- ZrNbIn (space group I4mm, no. 107): r2SCAN+SOC formation energy -0.12 eV atom⁻¹
- BiInSb<sub>2</sub>S<sub>6</sub> (space group R3m, no. 160): HSE06+D3(BJ) calculated smallest valence-to-conduction band gap at the same k-point 1.154 eV
- W<sub>2</sub>Mo<sub>2</sub>GeSi<sub>7</sub> (space group P4mm, no. 99): r2SCAN meta-GGA bulk resistivity at room temperature 15.1 μΩ cm
- Cs2Li2Cd2TeSe3 (space group C2): DFT (PBEsol) hole effective mass (harmonic mean over directions) 0.497 m_0, G<sub>H</sub> 13.53 GPa, Young's modulus (Voigt–Reuss–Hill average) 33.94 GPa, frequency of the highest optical mode at Γ in the computed cell 326.5 cm⁻¹, mixing energy relative to CsLiCdTe<sub>2</sub> and CsLiCdSe<sub>2</sub> in the I-4m2 structure 7.262 meV per atom, isotropic Poisson ratio (VRH) 0.254
- CuPt<sub>4</sub> (space group I4/m, no. 87): HSE06 hybrid DFT (remark: without LO-TO splitting) highest Γ-point phonon frequency 187 cm⁻¹
- InAl<sub>3</sub>Bi<sub>4</sub> (space group Cm, no. 8), on the lattice of InAl3Sb4: HSE06 hybrid DFT calculated E<sub>gap</sub> 0.37 eV
- Sn3SiGe4 (space group Amm2), -0.5% biaxial strain in the (100) plane: r2SCAN meta-GGA cell volume per atom 26.7 Å³ per atom
- HfTeHBr (space group Cm, no. 8): r2SCAN+D3(BJ) cell volume per atom 20.8 Å³ per atom
- BaSrScNbO<sub>6</sub> (space group Cm, no. 8): DFT (PBEsol) (remark: without LO-TO splitting) highest Γ-point phonon frequency 798 cm⁻¹
- Sc<sub>2</sub>IrCo (space group Fm-3m, no. 225): SCAN+rVV10 density of electronic states g(E) within roughly 0.2 eV on either side of the Fermi level 0.429 states/eV per atom, mean Fermi speed 5.426 10⁵ m/s, spin polarization P close to the Fermi level -5.59 %, maximum atom-resolved spin moment 1.349 μ_B
- CdHg<sub>4</sub>S<sub>3</sub>Te<sub>2</sub> (space group Cm, no. 8): DFT (PBEsol) formation energy -0.21 eV atom⁻¹
- Cs<sub>2</sub>MoCl<sub>5</sub> (space group P4/mmm, no. 123): r2SCAN meta-GGA (remark: not the ground state) lowest ω<sub>opt</sub>(Γ) (< 0 if imaginary) 42.83 cm⁻¹
- Cd<sub>4</sub>HgS<sub>3</sub>Te<sub>2</sub> (space group R3m, no. 160), +4.5% shear strain between [11-20] and [1-100]: Stillinger-Weber (force field) (remark: without LO-TO splitting) highest Γ-point phonon frequency 355 cm⁻¹
- InAlSe<sub>3</sub> (space group R32, no. 155): PET-OMAD-S (machine-learned potential) formation energy -0.61 eV atom⁻¹
- Ba<sub>2</sub>SSe (space group R-3m, no. 166), -2.4% uniaxial strain along [0001], other dimensions held: r2SCAN meta-GGA total energy per atom referenced to zero strain 4.419 meV per atom, uniaxial stress (tension positive) -1.581 GPa
- Ga<sub>3</sub>N<sub>2</sub>P (space group P31m, no. 157): PET-OMat-S (machine-learned potential) formation energy -0.30 eV atom⁻¹
- GaBr2 (space group C2/m): TM calculated E<sub>gap</sub> 2.30 eV
- LaHTeS (space group Pm, no. 6): MACE-MPA-0 (machine-learned potential) bulk elastic modulus 25 GPa
- Sr4Au2AsP (space group P2/m): HISS calculated smallest valence-to-conduction band gap at the same k-point 0.922 eV
- BaLaCu2As2 (space group P-3m1): DFT (PBEsol) bulk resistivity at room temperature 75.8 μΩ cm
- Mg3CdS4 (space group P-43m): N12-SX calculated E<sub>gap</sub> 4.02 eV
- HfSn<sub>2</sub>Se<sub>6</sub> (space group R-3, no. 148), +2.4% uniaxial strain along [11-20]: HSE06+D3(BJ) calculated E<sub>gap</sub> 0.52 eV
- Mg<sub>2</sub>SbN (space group R-3m, no. 166): PET-OMat-S (machine-learned potential) (remark: without LO-TO splitting) highest Γ-point phonon frequency 517 cm⁻¹
- Ti<sub>3</sub>NbN<sub>4</sub> (space group Pmm2, no. 25): HSE06 hybrid DFT magnetic moment per atom 0.33 μ_B/atom
- Y<sub>2</sub>Cu<sub>2</sub>Sn (space group Cmmm, no. 65): DFT (PBEsol) (remark: without LO-TO splitting) highest Γ-point phonon frequency 203 cm⁻¹
- Ru<sub>3</sub>Pt (space group Pm-3m, no. 221): HSE06 hybrid DFT formation energy 0.08 eV atom⁻¹
- Nb<sub>5</sub>W (space group Cmmm, no. 65): r2SCAN meta-GGA density of electronic states g(E) within roughly 0.4 eV on either side of the Fermi level 1.181 states/eV per atom
- ScAu<sub>5</sub> (space group P-62m, no. 189): rev-vdW-DF2 (remark: doubtful: the average over energy may be far from the value at the Fermi level itself, and can even change the other way) density of electronic states g(E) within roughly 0.2 eV on either side of the Fermi level 0.510 states/eV per atom
- AuLi<sub>4</sub> (space group I4/mmm, no. 139): HSE06 hybrid DFT formation energy -0.25 eV atom⁻¹
- B2 ScZn (space group Pm-3m): PBEsol+SOC density of electronic states g(E) within roughly 0.4 eV on either side of the Fermi level 0.864 states/eV per atom
- KAg<sub>2</sub>PS<sub>4</sub> (space group I-42m, no. 121): HSEsol calculated E<sub>gap</sub> 2.36 eV [lab value: optical gap = 2.92 eV (at an unstated temperature, from a Tauc plot)]
- Sc<sub>3</sub>SiC (space group Pm-3m, no. 221): DFT-LDA cell volume per atom 16.3 Å³ per atom